crystal & symmetry & method & mean atomic volume [Å³ per atom] & measured \\
\hline
SrMgSn & Pnma, No. 62 & PBE & 30 & volume = 29.35 Å³/atom (diffraction) \\
K7Sr2Ni & C2/m, No. 12 & r2SCAN & 63 & - \\
MnIr2 & Pnma, No. 62 & r2SCAN & 14 & - \\
ordered IrSeBr0.5Cl0.5 & Pmc2_1, No. 26 & r2SCAN+rVV10 & 22 & - \\
Rb2PtAs2 & Cmcm, No. 63 & r2SCAN & 31 & - \\
LaC6 & P63/mmc & r2SCAN & 11 & - \\
Ag4BaS3 & P4/mmm, No. 123 & r2SCAN+rVV10 & 21 & - \\
iodine(V) oxide & P2_1/c, No. 14 & r2SCAN+rVV10 & 15 & - \\
KBaNbTcO6 & F-43m, No. 216 & r2SCAN & 13 & - \\
CsNiO2 & I-42d & r2SCAN & 18 & - \\
CsRb6GdO5 & R3 & PBE & 28 & - \\
Ti4NbOs2Cu & P4/mmm, No. 123 & LDA & 14 & - \\